TlGa2 (I4/mmm) was studied in LDA, where its near-Fermi-level density of states (DOS, window half-width ≈ 0.2 eV) equals 0.414 states/eV per atom and its mean magnitude of the group velocity on the Fermi surface equals 12.22 10⁵ m/s. PtAgCu2Al6 (P3m1) was studied in LDA, where its near-Fermi-level density of states (DOS, window half-width ≈ 0.2 eV) equals 0.292 states/eV per atom. LaAuO3 (Pm-3m) was studied in r2SCAN, where its near-Fermi-level density of states (DOS, window half-width ≈ 0.2 eV) equals 0.148 states/eV per atom. Within WC, HfRu2TiN2 (Pm) (on the lattice of HfZr2TiN2) is found to have a near-Fermi-level density of states (DOS, window half-width ≈ 0.2 eV) of 0.371 states/eV per atom. Within r2SCAN+rVV10, PdCo3SiGe3 (Cm) (-2.4% biaxial strain in the (100) plane) is found to have a near-Fermi-level density of states (DOS, window half-width ≈ 0.2 eV) of 0.456 states/eV per atom, an energy relative to the unstrained structure of 10.65 meV/atom and a mean in-plane stress (negative in compression) of -5.631 GPa. Within PBEsol, La6Al2NO (Fm-3m) (-3% biaxial strain in the (110) plane) (remark: doubtful) is found to have a near-Fermi-level density of states (DOS, window half-width ≈ 0.2 eV) of 0.458 states/eV per atom. LuNi4Ga2Al (R-3m) was studied in WC, where its near-Fermi-level density of states (DOS, window half-width ≈ 0.2 eV) equals 0.479 states/eV per atom. Within LDA, Mn2CoIn (F-43m) (+2.4% biaxial strain in the (001) plane) (remark: doubtful) is found to have a near-Fermi-level density of states (DOS, window half-width ≈ 0.2 eV) of 0.623 states/eV per atom, a mean magnitude of the group velocity on the Fermi surface of 1.662 10⁵ m/s, a near-EF spin polarization of 12.58 % and a maximum site-projected spin moment of 2.888 μB. Ag4AuSnSb2 (P-4m2) was studied in HSE06, where its near-Fermi-level density of states (DOS, window half-width ≈ 0.2 eV) equals 0.245 states/eV per atom. Within HISS, Cr4Zn2CAs (P-3m1) is found to have a near-Fermi-level density of states (DOS, window half-width ≈ 0.2 eV) of 0.308 states/eV per atom, a near-EF spin polarization of 0.42 % and a maximum site-projected spin moment of 4.198 μB. NiAuAg3In (P-6m2) (on the lattice of NiAuCu3In) was studied in HSE06, where its near-Fermi-level density of states (DOS, window half-width ≈ 0.2 eV) equals 0.225 states/eV per atom. Within PBEsol+D3(BJ), Ga2AlN2P (P3m1) (at 5 GPa) is found to have a near-Fermi-level density of states (DOS, window half-width ≈ 0.2 eV) of 0.093 states/eV per atom. Within TM, MoW2Al6 (C222) (at 6 GPa) is found to have a near-Fermi-level density of states (DOS, window half-width ≈ 0.2 eV) of 0.683 states/eV per atom. Within SCAN+rVV10, FeRh2Al (P4/mmm) is found to have a near-Fermi-level density of states (DOS, window half-width ≈ 0.2 eV) of 0.437 states/eV per atom, a mean magnitude of the group velocity on the Fermi surface of 3.786 10⁵ m/s, a near-EF spin polarization of -60.63 % and a maximum site-projected spin moment of 3.380 μB. iron palladium (FePd) (Pmma) was studied in WC, where its near-Fermi-level density of states (DOS, window half-width ≈ 0.2 eV) equals 0.923 states/eV per atom, its mean magnitude of the group velocity on the Fermi surface equals 3.083 10⁵ m/s, its near-EF spin polarization equals -72.82 % and its maximum site-projected spin moment equals 2.963 μB. Experiment gives FePd (P4/mmm) an ordered moment of 3.01 μB (for Fe, extrapolated from room temperature to 0 K, by neutron diffraction). Within LDA, B2 VRu (Pm-3m) (+1.2% uniaxial strain along [111]) is found to have a near-Fermi-level density of states (DOS, window half-width ≈ 0.2 eV) of 1.605 states/eV per atom, a mean magnitude of the group velocity on the Fermi surface of 3.104 10⁵ m/s, an energy relative to the unstrained structure of 1.615 meV/atom and a σ (uniaxial, tension positive) of 3.271 GPa. Within PBEsol, Y4SnSbS2 (P2/m) is found to have a near-Fermi-level density of states (DOS, window half-width ≈ 0.2 eV) of 0.426 states/eV per atom. Within r2SCAN+SOC, LaYCu2Si2 (P-3m1) is found to have a near-Fermi-level density of states (DOS, window half-width ≈ 0.2 eV) of 0.285 states/eV per atom. TiTaIrCo5 (Pmm2) was studied in LDA, where its near-Fermi-level density of states (DOS, window half-width ≈ 0.2 eV) equals 1.067 states/eV per atom. manganese aluminum boride MAB phase (Cmmm) (+2.4% biaxial strain in the (001) plane, other dimensions held) was studied in PBEsol, where its near-Fermi-level density of states (DOS, window half-width ≈ 0.2 eV) equals 0.561 states/eV per atom, its near-EF spin polarization equals 21.08 %, its maximum site-projected spin moment equals 0.478 μB, its energy relative to the unstrained structure equals 17.83 meV/atom and its mean in-plane stress (negative in compression) equals 12.58 GPa. In the lab, unstrained Mn2AlB2 (Cmmm) shows an ordered moment of 0.71 μB (for Mn, 1.6 K, neutron powder diffraction). Within r2SCAN, Pt3Cu4 (R3m) (+3% biaxial strain in the (10-10) plane, other dimensions held) is found to have a near-Fermi-level density of states (DOS, window half-width ≈ 0.2 eV) of 0.492 states/eV per atom, an energy relative to the unstrained structure of 30.77 meV/atom and a mean in-plane stress (negative in compression) of 11.52 GPa. V4CrMo (Cmmm) was studied in r2SCAN, where its near-Fermi-level density of states (DOS, window half-width ≈ 0.2 eV) equals 1.123 states/eV per atom, its Hill shear modulus equals 55.46 GPa, its E_VRH equals 153.3 GPa, its Poisson's ratio νH in the Hill approximation equals 0.382, its polycrystalline longitudinal sound velocity equals 6.298 km s⁻¹ and its transverse wave speed cT in a polycrystalline solid equals 2.751 km s⁻¹. Within OFR2, Nb2TaSiGe5 (C2) (+2.4% biaxial strain in the (001) plane) is found to have a near-Fermi-level density of states (DOS, window half-width ≈ 0.2 eV) of 0.376 states/eV per atom. Within PBEsol, TaTiSi3C5 (Cm) (-1% uniaxial strain along [001]) is found to have a near-Fermi-level density of states (DOS, window half-width ≈ 0.2 eV) of 0.192 states/eV per atom, an energy relative to the unstrained structure of 1.292 meV/atom and a σ (uniaxial, tension positive) of -3.325 GPa. Zr6CuSn (Pm-3) was studied in r2SCAN, where its near-Fermi-level density of states (DOS, window half-width ≈ 0.2 eV) equals 0.683 states/eV per atom. V4GaC2As (P-6m2) was studied in PBEsol, where its near-Fermi-level density of states (DOS, window half-width ≈ 0.2 eV) equals 0.547 states/eV per atom, its Hill shear modulus equals 130.6 GPa, its E_VRH equals 322.1 GPa, its C11 equals 348.5 GPa, its C12 equals 103.8 GPa and its C13 equals 144.0 GPa. Within r2SCAN, Sn2CoN2 (I4/mmm) is found to have a near-Fermi-level density of states (DOS, window half-width ≈ 0.2 eV) of 0.476 states/eV per atom and a near-EF spin polarization of -33.40 %. TiRuRhIn (F-43m) was studied in HSE06, where its near-Fermi-level density of states (DOS, window half-width ≈ 0.2 eV) equals 0.056 states/eV per atom. LiYbAu2P2 (P-3m1) (on the lattice of LiYbCu2P2) was studied in BEEF-vdW (remark: doubtful: differences from other cells or methods may come from unequal k-meshes, smearings or other settings), where its near-Fermi-level density of states (DOS, window half-width ≈ 0.2 eV) equals 0.076 states/eV per atom. Within TM, CaNi2Ga (P63/mmc) (on the lattice of LaNi2Ga) is found to have a near-Fermi-level density of states (DOS, window half-width ≈ 0.2 eV) of 0.653 states/eV per atom. FeB (P-6m2) (+1.5% uniaxial strain along [1-100]) was studied in mBEEF, where its near-Fermi-level density of states (DOS, window half-width ≈ 0.2 eV) equals 0.405 states/eV per atom, its mean magnitude of the group velocity on the Fermi surface equals 3.901 10⁵ m/s, its energy relative to the unstrained structure equals 2.147 meV/atom and its σ (uniaxial, tension positive) equals 5.955 GPa. Within WC, Mg4Au3In (R-3m) is found to have a near-Fermi-level density of states (DOS, window half-width ≈ 0.2 eV) of 0.280 states/eV per atom.